{"compound": "TiVC", "space_group": "R3m", "method": "MACE-MPA-0 (machine-learned potential)", "C44 [GPa]": 16.35, "isotropic Poisson ratio (VRH)": 0.409, "isotropic aggregate V_P [km s⁻¹]": 6.530, "polycrystalline shear wave velocity [km s⁻¹]": 2.566, "Debye temperature from elastic constants [K]": 378.4}
{"compound": "BP", "space_group": "P-6m2", "experimental value": "BP (F-43m): Poisson's ratio 0.19", "method": "GFN1-xTB (tight binding)", "C44 [GPa]": 1.20, "isotropic Poisson ratio (VRH)": 0.288}
{"compound": "Ta3Zr2N5", "space_group": "R-3m", "method": "MACE-MPA-0 (machine-learned potential)", "C44 [GPa]": 103.9, "isotropic Poisson ratio (VRH)": 0.406, "isotropic aggregate V_P [km s⁻¹]": 5.805, "polycrystalline shear wave velocity [km s⁻¹]": 2.305, "Debye temperature from elastic constants [K]": 345.3}
{"compound": "MgCd4O5", "space_group": "R3m", "method": "MACE-MPA-0 (machine-learned potential)", "C44 [GPa]": 16.26, "isotropic Poisson ratio (VRH)": 0.395, "isotropic aggregate V_P [km s⁻¹]": 4.564, "polycrystalline shear wave velocity [km s⁻¹]": 1.902, "Debye temperature from elastic constants [K]": 254.0}
{"compound": "W", "space_group": "Im-3m", "experimental value": "C44 160.8 GPa (295 K, ultrasonic interferometry), Poisson's ratio 0.28 (polycrystal, 295 K), longitudinal speed of sound 5410 m/s, or 5.41 km/s (polycrystal, drawn), transverse speed of sound 2890 m/s (298 K, annealed), Debye temperature 383 K (calorimetric, low-temperature limit)", "method": "GGA-PBEsol", "C44 [GPa]": 151.0, "isotropic Poisson ratio (VRH)": 0.293, "isotropic aggregate V_P [km s⁻¹]": 5.243, "polycrystalline shear wave velocity [km s⁻¹]": 2.838, "Debye temperature from elastic constants [K]": 376.9}
{"compound": "In4GaAlN6", "space_group": "P3m1", "method": "PET-OMAD-S (machine-learned potential)", "C44 [GPa]": 50.18, "isotropic Poisson ratio (VRH)": 0.320, "Vickers hardness H_V from an empirical formula [GPa]": 8.963, "isotropic aggregate V_P [km s⁻¹]": 5.941, "polycrystalline shear wave velocity [km s⁻¹]": 3.059, "Debye temperature from elastic constants [K]": 423.5}
{"compound": "YScN2", "space_group": "P4/mmm", "method": "optB86b-vdW", "C44 [GPa]": 139.2, "isotropic Poisson ratio (VRH)": 0.196, "isotropic aggregate V_P [km s⁻¹]": 8.450, "polycrystalline shear wave velocity [km s⁻¹]": 5.197, "Debye temperature from elastic constants [K]": 725.6}
{"compound": "PtAgRh3", "space_group": "R3m", "method": "PET-OMAD-S (machine-learned potential)", "C44 [GPa]": 73.66, "isotropic Poisson ratio (VRH)": 0.315, "isotropic aggregate V_P [km s⁻¹]": 5.035, "polycrystalline shear wave velocity [km s⁻¹]": 2.619, "Debye temperature from elastic constants [K]": 359.0}
{"compound": "AgCu3Al", "space_group": "R3m", "method": "EAM (force field)", "C44 [GPa]": 25.80, "isotropic Poisson ratio (VRH)": 0.383, "isotropic aggregate V_P [km s⁻¹]": 4.336, "polycrystalline shear wave velocity [km s⁻¹]": 1.891, "Debye temperature from elastic constants [K]": 262.6}
{"compound": "CdSnO3", "space_group": "R32", "experimental value": "CdSnO3 (perovskite structure, Pnma): longitudinal speed of sound 6.33 km/s (polycrystal), transverse speed of sound 3.38 km/s (polycrystal)", "method": "MACE-MPA-0 (machine-learned potential)", "C44 [GPa]": 45.90, "isotropic Poisson ratio (VRH)": 0.346, "isotropic aggregate V_P [km s⁻¹]": 5.388, "polycrystalline shear wave velocity [km s⁻¹]": 2.612, "Debye temperature from elastic constants [K]": 368.2}
{"compound": "Hg5S2Se3", "space_group": "I-4m2", "method": "PET-OMat-S (machine-learned potential)", "C44 [GPa]": 22.55, "isotropic Poisson ratio (VRH)": 0.342, "isotropic aggregate V_P [km s⁻¹]": 2.918, "polycrystalline shear wave velocity [km s⁻¹]": 1.430, "Debye temperature from elastic constants [K]": 155.2}
{"compound": "Sn2TeS", "space_group": "P4/mmm", "system": "in the Pb2TeS lattice", "method": "GGA-PBEsol", "C44 [GPa]": 15.63, "isotropic Poisson ratio (VRH)": 0.215, "isotropic aggregate V_P [km s⁻¹]": 3.626, "polycrystalline shear wave velocity [km s⁻¹]": 2.184, "Debye temperature from elastic constants [K]": 230.5}
{"compound": "body-centered cubic Mo", "experimental value": "C44 110 GPa (bcc, single crystal, 298 K), Poisson's ratio 0.293 (bcc, 298 K), longitudinal speed of sound 6250 m/s, or 6.25 km/s (298 K), transverse speed of sound 3350 m/s (bcc), Debye temperature 450 K (compiled low-temperature limit)", "method": "GGA-PBEsol", "C44 [GPa]": 108.9, "isotropic Poisson ratio (VRH)": 0.302, "isotropic aggregate V_P [km s⁻¹]": 6.561, "polycrystalline shear wave velocity [km s⁻¹]": 3.493, "Debye temperature from elastic constants [K]": 467.9}
{"compound": "Sn3Ge3N8", "space_group": "R3", "method": "PET-OMat-S (machine-learned potential)", "C44 [GPa]": 51.24, "isotropic Poisson ratio (VRH)": 0.300, "Vickers hardness H_V from an empirical formula [GPa]": 8.526, "isotropic aggregate V_P [km s⁻¹]": 5.739, "polycrystalline shear wave velocity [km s⁻¹]": 3.069, "Debye temperature from elastic constants [K]": 427.8}
{"compound": "MoRu2Al", "space_group": "Fm-3m", "system": "in the NbRu2Al lattice", "method": "optB88-vdW", "C44 [GPa]": 86.99, "isotropic Poisson ratio (VRH)": 0.368, "isotropic aggregate V_P [km s⁻¹]": 5.642, "polycrystalline shear wave velocity [km s⁻¹]": 2.579, "Debye temperature from elastic constants [K]": 352.6}
{"compound": "In2AuSb3", "space_group": "P-3m1", "method": "MACE-MPA-0 (machine-learned potential)", "C44 [GPa]": 16.70}